Pt1 Se4 V1 in P2/m, No. 10, 1 GPa by r2SCAN+rVV10 → magnetic moment per atom 0.22 Bohr magnetons per atom
Fe2 O6 Pb1 Ti1 in R3, No. 146 by PBEsol → lattice constant a 5.269 angstrom, cell parameter along the c axis 14.05 angstrom, mass per unit volume 6.826 g/cm³, average nearest-neighbor distance ⟨d$_{NN}$⟩ 1.989 angstrom, minimum first-shell distance around Fe 1.922 angstrom, largest Fe–ligand distance in the first coordination shell 2.125 angstrom
wurtzite tin carbide by PBE0 → computed band-gap energy 2.30 eV
Fe1 Ir1 Re1 Ti1 in P4mm, No. 99 by PBE (remark: doubtful) → magnetic moment per atom 0.41 Bohr magnetons per atom
ordered SnSe$_{0.25}$S$_{0.75}$ in Pm$\bar{3}$m, No. 221, lattice parameters set to Cd$_{4}$SeS$_{3}$ values by PBEsol → computed band-gap energy 0.00 eV; vs experimental value: SnSe0.25S0.75 (alloy, orthorhombic, Pnma): smallest direct gap 1.2 eV (film, UV-Vis transmission)
ordered MgSn$_{0.5}$Si$_{0.5}$N$_{2}$ in I$\bar{4}$, No. 82, ε$_{biax}$ = +1.5% in the (001) plane by PET-OMat-S+D3(BJ) (machine-learned potential) → energy difference ΔE with respect to the unstrained lattice 1.910 meV atom⁻¹, mean biaxial stress (tension positive) 1.750 GPa
ordered Ga$_{0.5}$Al$_{0.5}$As$_{0.5}$Sb$_{0.5}$ in R3m, No. 160, ε$_{biax}$ = +1.6% in the (0001) plane by MACE-MPA-0 (machine-learned potential) (remark: without LO-TO splitting) → highest optical phonon frequency at Γ 288 1/cm
Al1 O6 Sc3 in R3, No. 146 by optB86b-vdW (remark: doubtful) → directional harmonic mean hole mass ⟨1/m$_{h}$*⟩⁻¹ 1.354 m_e